Crystal	Space group	Case	Theory	Remark	Result	experiment
C10H12P2O4	P-1	-	HSE06+BSE	-	binding energy of the lowest direct exciton 2.400 eV; energy of the lowest bright exciton 3.937 eV	-
Y₄H₁₁F	Cm	-	hybrid DFT (HSE06)	-	electron effective mass 0.57 electron masses	-
BaCaBi	P4/nmm	-	mBEEF	-	volume 40.2 Å³ per atom	-
CoRh₃As₄S₄	R3	-	WC	doubtful: it includes the strain energy of another functional's geometry	formation energy -0.64 eV per atom	-
C₂H₅O₃Re	P2₁/c	at p = 3 GPa	r2SCAN+D3(BJ)	-	volume 9.1 Å³ per atom	C2H5O3Re (P21/c) at ambient pressure: volume 11.16 Å³/atom (150 K, diffraction)
MgHgZn₃Te₅	Imm2	-	WC	-	hole mass (harmonic mean over directions) 0.211 m_e	-
Nb2GaC MAX phase	P63/mmc	-0.5% uniaxial strain along [0001]	DFT-LDA	-	density of states within about 0.2 eV of the Fermi level 0.440 states/eV per atom	-
Zr4AuCu	I422	-	EAM (force field)	-	elastic constant C11 112.9 GPa; elastic constant C12 117.6 GPa; elastic constant C13 94.00 GPa; elastic constant C33 150.0 GPa; elastic constant C44 30.59 GPa	-
Li9BiSb2	Immm	-	evGW@r2SCAN	doubtful: the k-mesh, or the interpolation on it, may be too coarse	computed band gap 1.17 eV	-
Zr₄FeCu₃	Pmmm	-	DFT (r2SCAN)	-	density of states within about 0.2 eV of the Fermi level 0.750 states/eV per atom; spin polarisation near the Fermi level 6.36 %; largest spin moment on one atom 1.619 μB	-
Ca₂ZnO₃	P3̄m1	-	rigid-ion Morse (force field)	-	lowest optical phonon at the zone centre (negative if imaginary) 80.21 cm⁻¹	-
CHF₃	P6₃	at p = 3 GPa	HSE06+D3	-	electron effective mass 3.65 electron masses	-
SnGeBi₄Te₈	Cm	[010] axis strained by +3%, remaining dimensions unchanged	vdW-DF-C09	-	computed smallest direct gap 0.266 eV	-
PbSnTe2	P1	-	hybrid DFT (HSE06)	-	computed band gap 0.60 eV	-
FeGe₂C₆P₆	P3̄1m	-	DFT-LDA	-	volume 17.8 Å³ per atom	-
CaSbO₃	R3̄	sheared by +4.5% between the [112̄0] and [0001] axes	LAK	-	median energy of the optical transitions 6.834 eV; energy relative to the unstrained cell 4.638 meV/atom; shear stress 2.316 GPa	-
SnO	Cmce	-	PBEsol+D3(BJ)	-	computed smallest direct gap 1.585 eV	SnO (P4/nmm): smallest direct gap 2.27 eV
TeSe3O	P1	-	DFT (PBEsol)	-	formation energy -0.23 eV per atom	-
YSc₂GaN₄	P1	ordered P1 structure with 54% unlike-atom pairs	hybrid DFT (HSE06)	-	density 5.390 g/cm³; mean distance to the nearest neighbour 2.199 Å; lattice constant a 5.510 Å; lattice constant b 6.397 Å; lattice constant c 6.472 Å	-
FePd₆Ni₂	Fmmm	+2.4% biaxial strain parallel to (001), zero out-of-plane strain	DFT (PBEsol)	doubtful	energy relative to the unstrained cell 19.49 meV/atom	-
Ni₅Ag₂Sb	I4/mmm	-	DFT (PBEsol)	-	elastic constant C33 208.7 GPa; elastic constant C44 93.18 GPa; Poisson's ratio (Hill average) 0.346; longitudinal speed of sound in a polycrystal 5.028 km/s; transverse speed of sound in a polycrystal 2.441 km/s; elastic Debye temperature 347.9 K	-
Co₂AlSi	Fm3̄m	ferromagnetically ordered	rVV10	-	magnetic moment 0.29 μB per atom	-
Cu₃AsS₄	P4̄3m	[001] axis strained by +3%, remaining dimensions unchanged	DFT (r2SCAN)	doubtful	energy relative to the unstrained cell 4.938 meV/atom	-
Ni3AlAg2Cu9	Cm	-	PET-OMat-S (machine-learned potential)	-	formation energy 0.03 eV per atom	-
PbCoS₂	P4/nmm	-	PET-OMat-S (machine-learned potential)	without LO-TO splitting	highest zone-center phonon 320 cm⁻¹	-
CdSn₃O₄	I4mm	-	r2SCAN+D3(BJ)	-	lattice constant a 5.376 Å; lattice constant c 9.139 Å; density 6.695 g/cm³; mean distance to the nearest neighbour 2.187 Å	-
V₃Ru₄Zn	R3̄m	-	optB86b-vdW	doubtful: it includes the strain energy of another functional's geometry	formation energy -0.29 eV per atom	-
Cu₂ZnO₄	I4₁/a	-	DFT (r2SCAN)	doubtful	hole mass (harmonic mean over directions) 3.802 m_e	-
MgLa₂Li₃Al₄	P4̄m2	-	DFT (r2SCAN)	-	density 3.180 g/cm³; mean distance to the nearest neighbour 2.817 Å; lattice constant a 4.339 Å; lattice constant c 11.95 Å; mean distance from the Li site to its first shell of neighbours 2.694 Å	-
Zr₆CuP₂	P6̄2m	-	hybrid DFT (HSE06)	-	computed band gap 0.00 eV	-
RuIrNi₃Al₅	P1̄	ordered P1̄ structure with 67% unlike-atom pairs	PET-OMat-S (machine-learned potential)	-	formation energy -0.56 eV per atom	-
Gd₃ZrO	P4̄m2	-	MACE-MPA-0 (machine-learned potential)	-	bulk modulus 83 GPa	-